formula  symmetry  method  remark  result  experiment
Ba2B6O9(OH)4  P21  r2SCAN+D3  -  lattice constant a 6.800 Å; lattice parameter b 8.696 Å; c-axis lattice parameter 8.424 Å; unit-cell angle β 100.59 deg  -
FeB-type hafnium monosilicide  Pnma, orthorhombic  DFT (PBE)  -  lattice constant a 6.900 Å; c-axis lattice parameter 5.249 Å  a = 6.889, b = 3.772, c = 5.223 Å (diffraction, on the paper's own axes)
beta-magnesium molybdate  -  DFT (PBEsol)  -  lattice constant a 10.297 Å; lattice parameter b 9.291 Å; c-axis lattice parameter 7.047 Å  -
hemimorphite (Zn$_{4}$Si$_{2}$O$_{7}$(OH)$_{2}$·H$_{2}$O)  -  DFT (r2SCAN)  -  lattice constant a 8.421 Å; lattice parameter b 10.734 Å; c-axis lattice parameter 5.088 Å  a = 8.388, b = 10.718, c = 5.131 Å (diffraction, on the paper's own axes)
Heusler AlVMn$_{2}$  -  LAK  -  lattice constant a 6.176 Å  a = 5.874 Å (L21, 298 K)
rhombohedral aluminum hydride (AlH$_{3}$)  R$\bar{3}$c, rhombohedral  AM05  -  lattice constant a 4.378 Å; c-axis lattice parameter 11.812 Å  a = 4.449, c = 11.804 Å (powder)
zircon-type yttrium chromate(V)  -  DFT (LDA)  -  lattice constant a 7.011 Å; c-axis lattice parameter 6.145 Å  a = 7.089, c = 6.281 Å (zircon, 300 K, powder XRD)
rhombohedral scandium chromium oxide (Sc$_{3}$CrO$_{6}$)  R$\bar{3}$, rhombohedral  rev-vdW-DF2  -  lattice constant a 8.777 Å; c-axis lattice parameter 10.210 Å  a = 8.82, c = 10.22 Å
monoclinic indium(III) bromide (InBr$_{3}$)  C2/m, monoclinic  vdW-DF3-opt2  -  lattice constant a 6.741 Å; lattice parameter b 11.670 Å; c-axis lattice parameter 6.650 Å; unit-cell angle β 109.26 deg  a = 6.646, b = 11.641, c = 6.633 Å (diffraction, on the paper's own axes)
Na5Al3F14  P4/mnc  LAK  -  lattice constant a 6.922 Å; c-axis lattice parameter 10.280 Å  a = 7.01, c = 10.41 Å (chiolite)
CaMg2  P63/mmc  DFT (PBEsol)  -  lattice constant a 6.196 Å; c-axis lattice parameter 9.950 Å  a = 6.239, c = 10.146 Å (hexagonal)
orthorhombic barium zinc oxysulfide (BaZnOS)  Cmcm, orthorhombic  HSE06+D3  -  lattice constant a 3.911 Å; lattice parameter b 12.679 Å; c-axis lattice parameter 6.025 Å  a = 3.962, b = 12.854, c = 6.117 Å (240 K, diffraction, on the paper's own axes)
orthorhombic Ca-Bi compound CaBi$_{2}$  Cmcm, orthorhombic  vdW-DF-cx  -  lattice constant a 4.722 Å; lattice parameter b 16.900 Å; c-axis lattice parameter 4.508 Å  a = 4.721, c = 4.619 Å (ZrSi2-type orthorhombic, 273 K, Cmcm setting, powder X-ray diffraction, on the paper's own axes)
orthorhombic cesium copper zirconium sulfide (CsCuZrS$_{3}$)  Cmcm, orthorhombic  DFT (r2SCAN)  -  lattice constant a 3.792 Å; lattice parameter b 15.552 Å; c-axis lattice parameter 9.861 Å  a = 3.781 Å (single crystal, 293 K, single-crystal X-ray diffraction, on the paper's own axes)
K2Mo3O10  C2/c  revPBE  it relaxed far from the starting structure  lattice constant a 14.401 Å; lattice parameter b 9.160 Å; c-axis lattice parameter 8.960 Å; unit-cell angle β 97.88 deg  -
zinc-blende beryllium selenide  -  r2SCAN0  -  lattice constant a 5.146 Å  a = 5.13 Å (sphalerite)